formula  symmetry  measured  method  V/N [Å3/atom]
AuNaTe  #129  AuNaTe (P63/mmc): volume = 25.54 Å³/atom (diffraction)  r2SCAN  25.1
3R-WS2  R3m  volume = 17.74 Å³/atom (diffraction)  MACE-MPA-0+D3(BJ) (machine-learned potential)  17.7